DFT results

Q: What does PET-MAD-S 1.6 (machine-learned potential) give for TaWMo2Ge4Si4 (#44)?
A: The V/N is 14.4 A^3/atom.

Task: estimate the PBEsol result for a (001)-oriented slab of tellurium dioxide (thickness of about 9 Å, with substitution of the outermost Te by Se).
Answer: average distance from each atom to its closest neighbor 1.801 angstrom, geometric thickness (center to center of the outermost atoms) 7.431 angstrom and minimum distance d_min from a substitution site to any atom in the rest of the slab 1.721 angstrom

Q: What does PBE give for copper aluminate spinel?
A: The V/N is 9.7 A^3/atom.
When it is measured, the volume is 9.40 Å³/atom (diffraction).

Task: estimate the LDA result for Cs2SnGeCl6 (P4/mmm).
Answer: theoretical Eg 0.21 eV

Task: estimate the PBEsol result for Cd_Al in yttrium orthoaluminate (#167) (doped with 12.5% cadmium).
Answer: length of lattice vector a 5.361 angstrom, c 12.67 angstrom, doped-site bond distance d_avg, averaged over the 6 nearest neighbours 2.141 angstrom and volumetric strain based on volume per atom 4.654 %

Task: estimate the LDA result for neutral V_Ti in titanium orthosilicate (#82) (24-atom host supercell).
Answer: total spin moment per cell 3.998 Bohr magnetons and largest on-site spin moment 0.658 Bohr magnetons

Task: estimate the r2SCAN result for neutral Cu_Sn (site 4 of 6) in AuCuSn2 (#156) (36-atom host supercell).
Answer: mean outward NN displacement Δr around the defect -0.055 angstrom and largest host-atom relaxation distance 0.111 angstrom

Task: estimate the r2SCAN+D3(BJ)-ATM result for a (11-20) slab of A-type yttrium oxide (#164) (d_slab = 7.3 Å).
Answer: E_vac − E_VBM 4.52 eV

Task: estimate the r2SCAN result for a (100) slab of NiCu2 (#71) (d_slab = 3.7 Å).
Answer: magnetic moment per atom 0.21 μB per atom

Task: estimate the HSE06@PBE result for a (110) slab of SrCa2F6 (#71) (d_slab = 6.5 Å).
Answer: E_vac − E_VBM 9.62 eV

Task: estimate the MACE-MPA-0 (machine-learned potential) result for neutral V_Hf (site 1 of 2) in Hf3SnS8 (#164) (relative to the pure elements, supercell of 36 atoms) (remark: doubtful: it includes the strain energy of another functional's geometry).
Answer: E_form 6.56 eV

Task: estimate the PBEsol result for a (11-20) slab of ZrWC2 (#187) (d_slab = 4.6 Å).
Answer: work function Φ 3.86 eV

Task: estimate the PBEsol+D3(BJ) result for the (11-20) surface of ZnS (R3m) (3.8 Å film) (remark: doubtful: it includes the strain energy of another functional's geometry).
Answer: surface energy γ 0.73 J m-2

Task: estimate the HSE06@PBE result for a two-dimensional (2D) nanosheet of In2SeS (#160) (4 ML).
Answer: theoretical Eg 1.36 eV

Q: What does LDA give for Br substituting for S (site 3 of 3) in W2S3Te (P3m1) (1 in 12)?
A: The theoretical widest band gap in the vicinity of the Fermi level is 0.237 eV and the theoretical HOMO-LUMO energy gap ΔEHL is 0.000 eV.

Task: estimate the r2SCAN+SOC result for a neutral F interstitial in Si4C3Ge (P-4m2) (32-atom cell, from the pure elements) (remark: doubtful: it includes the strain energy of another functional's geometry).
Answer: E_form -1.79 eV